Simulation summary

At the r2SCAN meta-GGA level, the (110) face of MoMn₂Al (P4/mmm) (8.3 Å thick layer) (remark: doubtful) shows an E_surf of 1.88 J/m^2.
In the lab, La2NiTiO6 (P21/c) shows an ordered moment of 2.05 μB (for Ni, 1.5 K, neutron powder diffraction). At the r2SCAN+rVV10 level, La₂NiTiO₆ (R-3) (remark: not the ground state) shows a directionally averaged hole effective mass (harmonic mean) of 0.903 m₀ and a largest single-site spin moment (m_max) of 1.663 Bohr magnetons.
According to HSE06 hybrid DFT, Ge replacing In (site 3 of 6) in In₆GaP₃As₄ (R3m) (Ge doping level: 16.7%) has a computed HOMO-LUMO gap of 0.000 eV.
According to r2SCAN meta-GGA, KInTe2 (I4/mcm) has a Voigt–Reuss–Hill shear modulus of 11.79 GPa, a Hill-averaged Young's modulus of 29.25 GPa, an elastic stiffness coefficient c11 of 30.51 GPa, an elastic stiffness coefficient c12 of 12.00 GPa, an elastic stiffness coefficient c13 of 7.71 GPa and an elastic stiffness coefficient c33 of 56.88 GPa.